Q: What does SG4 give for La3Zn2 (Immm, orthorhombic)?
A: The D(E) averaged from about 0.2 eV below to about 0.2 eV above EF is 1.192 states/eV per atom.

Task: estimate the DFT (PBEsol) result for Ag2Ga2GeO6 (C2/m, monoclinic) (remark: without LO-TO splitting).
Answer: highest phonon wavenumber at q = 0 (without LO–TO splitting) 651 cm⁻¹

Q: What does MACE-MPA-0 (machine-learned potential) give for Ir2In3 (P-3m1)?
A: The C44 is 48.01 GPa, the VRH Poisson's ratio is 0.325, the longitudinal sound velocity vl (polycrystalline) is 3.879 km s⁻¹, the S-wave velocity of the polycrystalline material is 1.977 km s⁻¹ and the θD from the mean sound velocity is 242.8 K.

Q: What does r2SCAN meta-GGA give for δ-AuSn (P63/mmc) (+1.2% biaxial strain in the (0001) plane)?
A: The V/N is 23.3 Å³ per atom.
When unstrained AuSn (P63/mmc) is measured, the volume is 22.35 Å³/atom (diffraction).